Formula; Space group; Case; experimental value; Functional; Result
SnSi4C5; R3m; +0.75% isotropic strain within the (10-10) plane; -; DFT-PBEsol; "hole conductivity effective mass (directional harmonic mean) 0.593 m0; strain energy 1.868 meV per atom; average in-plane normal stress (+ tensile, − compressive) 3.544 GPa"
magnesium zinc oxide Mg4Zn3O7; R-3m; +2.4% isotropic strain within the (0001) plane; -; optB88-vdW; calculated lowest direct bandgap 2.049 eV
calcite (calcium carbonate); -; -; electronic permittivity 2.17 (along c, infrared reflectance), refractive index 1.58 (powder, pigment average, visible), size of the birefringence 0.17 (calcite, visible); DFT-r2SCAN; "lowest optical-branch frequency at the BZ center (negative for an imaginary mode) 96.80 cm^-1; mean electronic dielectric constant ε∞ 2.625; polarization-averaged long-wavelength refractive index 1.620; birefringence Δn (ne − no) -0.171"
CuPt-ordered Ga2PAs; -; +2% isotropic strain within the (0001) plane; -; AM05; lowest optical-branch frequency at the BZ center (negative for an imaginary mode) 71.53 cm^-1